Simulation summary

GeHf₅N₈ (I-4, tetragonal) by DFT (PBE) -> average electron effective mass 0.68 m₀
NaLiNb₂O₆ (sodium lithium niobium oxide) (R3, rhombohedral), pressurized to 4 GPa by HSE06@PBE -> calculated VBM–CBM gap 5.12 eV
AlIn2Ga3N6 (Cm), +1% uniaxial strain along [100] by DFT (PBE) -> a 5.810 angstrom, b-axis length 9.938 angstrom, lattice parameter c 5.396 angstrom, calculated density 5.860 g/cc, mean nearest-neighbour (NN) spacing 1.970 angstrom, smallest first-neighbour distance of gallium 1.933 angstrom
PbCdS₂O₆ (Pm, monoclinic) by DFT (PBEsol) -> directionally averaged hole effective mass (harmonic mean) 1.596 m₀
Ga₂AlAs₃ (gallium aluminum arsenide) (Imm2, orthorhombic), biaxial ε_∥ = +1.6%, (001) plane by DFT (LDA) -> calculated VBM–CBM gap 0.44 eV
NbW₂Ga₆ intermetallic (C222, orthorhombic) by DFT (PBEsol) -> volume per atom 15.4 Å3/atom
Ba₃ZrTi₂O₉ (barium zirconium titanium oxide) (Cmm2, orthorhombic), +1.6% biaxial strain in (100), no Poisson relaxation by rigid-ion Morse (force field) (remark: doubtful) -> ΔE vs. the undeformed cell 8.296 meV/atom, average in-plane normal stress (+ tensile, − compressive) 5.945 GPa
GaSe (gallium selenide), ultrathin sheet by DFT (PBE) -> average electron effective mass 0.26 m₀
ordered InP₀.₅Sb₀.₅ (P3m1, trigonal), pressurized to 3 GPa by MS2 -> D(E) averaged from about 0.2 eV below to about 0.2 eV above E_F 0.023 states/eV per atom
BaLaSi₄ (barium lanthanum silicide) (P2/m, monoclinic) by DFT (LDA) -> D(E) averaged from about 0.2 eV below to about 0.2 eV above E_F 0.499 states/eV per atom
NbWSe₃Te (P3m1, trigonal), +2% strain applied along the [1-100] axis by rev-vdW-DF2 -> calculated VBM–CBM gap 0.00 eV
HfZrGe₂O₈ (C222, orthorhombic) by SevenNet-l3i5 (machine-learned potential) -> frequency of the lowest Γ-point optical mode (negative values denote imaginary frequencies) 75.55 1/cm
EuPt3 (Fm-3m) by DFT (PBEsol) -> calculated density 17.24 g/cc, mean nearest-neighbour (NN) spacing 2.847 angstrom, a 6.574 angstrom, mean bond length between the Pt site and its 8 nearest neighbours 2.847 angstrom
corundum V2O3 (R-3c), -2.4% uniaxial strain along [0001] by DFT (PBEsol) -> maximum local spin moment 0.794 μ_B, ΔE vs. the undeformed cell 4.589 meV/atom, longitudinal stress in uniaxial tension (+) or compression (−) -6.097 GPa [measured: unstrained V2O3 (R-3c): ordered moment 1.2 μB (for V)]
Ti₂BSn (P6₃/mmc, hexagonal) by DFT (PBEsol) -> a 3.222 angstrom, lattice parameter c 13.85 angstrom, calculated density 6.009 g/cc, mean nearest-neighbour (NN) spacing 2.384 angstrom
CoPd2Ni (Pmm2) by EAM (force field) -> frequency of the lowest Γ-point optical mode (negative values denote imaginary frequencies) 107.0 1/cm
ordered HgSe₀.₅Te₀.₅ (R3m, rhombohedral) by DFT (r2SCAN) -> volume per atom 32.6 Å3/atom
BiSbS₃, ultrathin sheet by DFT (PBE) -> a 3.987 angstrom, mean nearest-neighbour (NN) spacing 2.755 angstrom, thickness between the outermost atoms 6.579 angstrom, smallest first-neighbour distance of bismuth 2.736 angstrom, longest Bi–X distance (X = first-shell neighbor) 2.990 angstrom
hexagonal-diamond Ge, +2.4% biaxial strain in (0001), no Poisson relaxation by DFT (LDA) (remark: without LO-TO splitting) -> highest-frequency Γ mode without LO–TO splitting 286 1/cm [measured: unstrained Ge (4-layer polytype, P63/mmc): highest zone-centre phonon 299 cm⁻¹ (powder, Raman)]
MgZnSSe (P3m1, trigonal) by DFT (PBE) -> frequency of the lowest Γ-point optical mode (negative values denote imaginary frequencies) 60.69 1/cm, average electronic part of the relative permittivity 5.359
BaZrPI (R3m, rhombohedral), biaxial ε_∥ = -0.8%, (10-10) plane by DFT (PBEsol) -> a 4.086 angstrom, lattice parameter c 23.41 angstrom, calculated density 5.736 g/cc, mean nearest-neighbour (NN) spacing 2.827 angstrom, smallest first-neighbour distance of iodine 3.104 angstrom, longest I–X distance (X = first-shell neighbor) 3.122 angstrom
HgBrI (P-4m2, tetragonal) by SevenNet-l3i5+D3(BJ) (machine-learned potential) (remark: without LO-TO splitting) -> highest-frequency Γ mode without LO–TO splitting 140 1/cm [measured: HgBrI (alloy, Cmc21): highest zone-centre phonon 226 cm⁻¹ (Raman spectroscopy)]
ZrSi₂O₆ (C222, orthorhombic), biaxial ε_∥ = +4.5%, (010) plane by PET-MAD-S 1.6 (machine-learned potential) -> volume per atom 17.5 Å3/atom
SiO2 (P6322) by DFT (PBE) (remark: doubtful: it includes the strain energy of another functional's geometry) -> heat of formation -2.79 eV per atom [measured: SiO2 (alpha quartz, P3121): formation enthalpy -910.94 kJ/mol]